At the DFT-PBEsol level, tetragonal PbS$_4$Si in I$\bar{4}$, #82 shows a C$_{13}$ of 17.27 GPa, a C$_{33}$ of 29.83 GPa, a C$_{44}$ of 16.66 GPa, a Poisson's ratio (Voigt–Reuss–Hill average) of 0.248, a speed of sound (longitudinal, polycrystalline) of 2.660 km s⁻¹ and a S-wave velocity of the polycrystalline material of 1.541 km s⁻¹.
According to mBEEF, rhombohedral AlCZr$_6$ in R$\bar{3}$, #148 has a cell volume per atom of 20 A^3/atom.
At the DFT-PBEsol level, tetragonal Al$_3$Mn$_2$Ni in P4/mmm, #123 shows a C$_{13}$ of 125.9 GPa, a C$_{33}$ of 160.9 GPa, a C$_{44}$ of 137.2 GPa, a largest single-site spin moment (m$_{max}$) of 2.162 Bohr magnetons, a Poisson's ratio (Voigt–Reuss–Hill average) of 0.259 and a speed of sound (longitudinal, polycrystalline) of 6.900 km s⁻¹.
At the r2SCAN+D3(BJ)-ATM level, orthorhombic AuCsO$_2$ in Cmcm, #63 shows a theoretical band-gap energy of 2.0 eV.
At the PET-MAD-S 1.6+D3(BJ) (machine-learned potential) level, In3GaTe2Se2 in R3m shows a bulk modulus of 28 GPa.
At the DFT-r2SCAN level, orthorhombic AlAs$_2$Na$_3$ in Ibam, #72 shows a cell volume per atom of 24 A^3/atom.
At the DFT-r2SCAN level, tetragonal Ga$_5$Rh$_4$Ru in P4/mmm, #123 (with the lattice vectors of RuRh$_4$Al$_5$) shows a lowest zone-center optical phonon frequency (negative if imaginary) of 60.67 cm^-1.
According to DFT-HSE06, hexagonal InMg$_5$ in P$\bar{6}$2m, #189 has a N(E) within ~0.2 eV of E$_F$ of 0.411 states/eV per atom.
According to DFT-r2SCAN, Pd2Ag3 in C2/m has a mean distance d$_{avg}$ of the 12 nearest atoms from the Pd site of 2.839 Å.
At the DFT-HSE06 level, monoclinic S$_4$SeSn in P2/m, #10 (4 GPa) shows a theoretical lowest direct band-gap energy E$_{dir}$ of 2.080 eV.
According to r2SCAN+D3(BJ)-ATM, tetragonal Ag$_2$I$_4$S in I4/m, #87 has a harmonic average of the effective mass of holes over crystal directions of 1.005 mₑ.
At the DFT-PBEsol level, kotulskite (PdTe) in P63/mmc (+2.4% biaxial strain in the (10-10) plane, other dimensions held) shows a N(E) within ~0.2 eV of E$_F$ of 0.528 states/eV per atom, a mean carrier speed at the Fermi energy of 5.681 10⁵ m/s, an orientationally averaged unscreened plasma frequency of 5.764 eV, a ρ × λ (directional average) of 10.62 10⁻¹⁶ Ω m², an E$_{strain}$ of 17.35 meV/atom and a ⟨σ$_∥$⟩ (tension positive) of 5.171 GPa.
According to EAM (force field), cubic molybdenum in Im$\bar{3}$m, #229 (uniaxially strained by -1.5% along [001]) has an E$_{strain}$ of 4.080 meV/atom and a uniaxial stress σ (positive in tension) of -5.546 GPa.
According to rVV10, monoclinic silver metaborate in C2/c, #15 has a harmonic average of the effective mass of holes over crystal directions of 1.923 mₑ, a G$_{VRH}$ of 25.24 GPa, a Hill-averaged Young's modulus of 68.84 GPa, a Poisson's ratio (Voigt–Reuss–Hill average) of 0.364 and a speed of sound (longitudinal, polycrystalline) of 4.855 km s⁻¹.
According to DFT-HSE06, trigonal dititanium nitride in P$\bar{3}$m1, #164 ([11$\bar{2}$0]–[1$\bar{1}$00] shear strain: +2.4%) has a theoretical band-gap energy of 0.0 eV.
At the MS1 level, orthorhombic As$_3$In$_4$N in Pmm2, #25 shows a N(E) within ~0.2 eV of E$_F$ of 0.036 states/eV per atom.
At the DFT-r2SCAN level, cubic GaIr$_2$Mg in Fm$\bar{3}$m, #225 shows a lowest zone-center optical phonon frequency (negative if imaginary) of 144.9 cm^-1.
At the DFT-PBEsol level, cubic AuPdTi$_2$ in Fm$\bar{3}$m, #225 shows a N(E) within ~0.2 eV of E$_F$ of 1.616 states/eV per atom and a mean carrier speed at the Fermi energy of 2.805 10⁵ m/s.
At the DFT-r2SCAN level, CGe2Si2 in R3m shows a N(E) within ~0.2 eV of E$_F$ of 0.113 states/eV per atom.
According to non-SCC DFTB (tight binding), zinc blende boron nitride (uniaxially strained by +1.2% along [001]) has a cell volume per atom of 6 A^3/atom. In experiments on unstrained BN (F-43m), the volume is 5.91 Å³/atom (diffraction).
At the DFT-PBEsol level, orthorhombic FeGaInMn in Pmmm, #47 shows a lowest zone-center optical phonon frequency (negative if imaginary) of 111.8 cm^-1.
At the DFT-PBEsol level, monoclinic MgMn$_5$SSe$_5$ in Cm, #8 (remark: not the ground state) shows a cell volume per atom of 18 A^3/atom.
At the DFT-r2SCAN level, LaYH4 in P4/nmm (2 + 2 superlattice) shows a cell volume per atom of 13 A^3/atom.
According to DFT-PBEsol, cubic CrRh$_3$ in Pm$\bar{3}$m, #221 has a N(E) within ~0.2 eV of E$_F$ of 0.906 states/eV per atom, a mean carrier speed at the Fermi energy of 4.848 10⁵ m/s, a spin polarisation near the Fermi level of 39.22 % and a largest single-site spin moment (m$_{max}$) of 1.677 Bohr magnetons.